CaCu2O3 (Cmmm) by MACE-MPA-0 (machine-learned potential) => atomic volume 12.2 A^3/atom
Nb3Ru4Ir (I4/mmm) by HISS => calculated band-gap energy 0.00 eV
Hf2PbC (P63/mmc), -1.5% biaxial strain in the (0001) plane by DFT-r2SCAN => cell parameter a 3.320 Å, c-axis length 14.74 Å, density ρ 13.60 g/cm³, mean distance to the closest neighbouring atom 2.483 Å, shortest C–neighbor distance in the first coordination shell 2.268 Å, longest C–X distance (X = first-shell neighbor) 2.268 Å [experimental value: unstrained Hf2PbC (P63/mmc): a = 3.358 Å (powder)]
ZnInAl3 (Cm) by optB88-vdW => electronic density of states near the Fermi level (within about 0.2 eV) 0.413 states/eV per atom
YNiAl5 (P4/mmm) by DFT-r2SCAN => room-temperature resistivity 11.2 uOhm cm
MnZnCo2Se4 (P-42m) by revTPSS => electronic density of states near the Fermi level (within about 0.4 eV) 0.702 states/eV per atom, spin polarization near the Fermi level -6.47 %, largest atomic spin magnetic moment 4.051 μ_B
Sr6Ir3Zn2Cd (Cm) by DFT-PBEsol => density ρ 5.726 g/cm³, mean distance to the closest neighbouring atom 2.794 Å, cell parameter a 7.641 Å, cell parameter along the b axis 13.22 Å, c-axis length 8.144 Å, conventional unit-cell parameter β 108.5 deg
LiAgO2 (Pmna) by DFT-HSE06 => atomic volume 11.5 A^3/atom
MgScPtZn (F-43m) by r2SCAN+rVV10 => electronic density of states near the Fermi level (within about 0.2 eV) 0.484 states/eV per atom, Fermi velocity averaged over the Fermi surface 6.608 10⁵ m/s
PbSnO3 (Pnma) by SevenNet-l3i5 (machine-learned potential) (remark: without LO-TO splitting) => highest phonon wavenumber at q = 0 (without LO–TO splitting) 642 cm^-1
K5H4F (R-3m) by DFT-HSE06 => calculated band-gap energy 4.54 eV
Co2NiAl (P4/mmm), at 3 GPa by DFT-PBEsol (remark: without LO-TO splitting) => highest phonon wavenumber at q = 0 (without LO–TO splitting) 366 cm^-1